| compound | symmetry | case | method | computed smallest direct gap [eV] | experimental value |
|---|---|---|---|---|---|
| ordered InP0.8As0.2(11-20) slab | R3m, rhombohedral | 4.2 Å film | PBE | 1.768 | - |
| ZrSiC2 | R3m | (11-20) surface, 9.9 Å film | HSE06@PBE | 1.632 | - |
| ordered Ga0.5Al0.5P0.5Sb0.5 | - | (11-20)-cut slab, about 8 Å thick (on the ordered crystal's own axes) | r2SCAN | 1.477 | - |
| w-boron nitride | P63mc, hexagonal | - | HSE06@PBE | 10.07 | BN (hexagonal (layered), P63/mmc): smallest direct gap 6.42 eV (film, 300 K, photocurrent excitation spectroscopy) |
| ordered Ge0.5Si0.5O2(110) slab | I41md, tetragonal | 6.5 Å film | SCAN | 3.553 | - |
| rock-salt lead monoselenide(110) slab | - | 4.3 Å film | HSEsol | 2.346 | bulk PbSe (rocksalt, Fm-3m): smallest direct gap 0.29 eV (300 K, direct) |
| ZnWO4 | P2/c | (001) surface, 10.0 Å film | HSE06 | 4.918 | - |
| tin(IV) oxide (SnO2) | P3121, trigonal | (0001) slab, 10.4 Å film | HSE06 | 3.318 | bulk SnO2 (rutile, P42/mnm): band gap 3.7 eV |
| trigonal tellurium | - | - | HSE06@PBE | 0.583 | band gap 0.33 eV (hexagonal) |
| B3 zinc monoxide(110) slab | - | 8.0 Å film | HSE06@PBE | 2.881 | bulk ZnO (zinc blende, F-43m): band gap 3.27 eV |
| ordered W0.5Mo0.5Se2 | Cm, monoclinic | 2D sheet, 1 layer | HSE06@PBE | 1.964 | bulk W0.5Mo0.5Se2 (alloy, P63/mmc): smallest direct gap 1.56 eV (optical absorption at room temperature) |
| PdAg2O2 | Immm, orthorhombic | - | HSE06 | 2.264 | - |
| chalcopyrite-type copper indium ditelluride(110) slab | - | 6.5 Å film | HSE06 | 1.354 | bulk CuInTe2 (I-42d): band gap 0.96 eV (approximate) |
| monoclinic AlGaO3(100) slab | - | 6.0 Å film | HSE06@PBE | 4.825 | AlGaO3 (alloy, R-3c): band gap 6.45 eV (film, XPS energy-loss onset) |
| ε-molybdic anhydride | - | 2D sheet, 3 layers | PBE0@PBE | 4.899 | MoO3 (orthorhombic alpha-MoO3, Pnma): smallest direct gap 3.2 eV (nanostructure, diffuse reflectance spectroscopy) |
| SiSe2 | I-42d | (110) surface, 10.0 Å film | PBE0@PBE | 3.671 | - |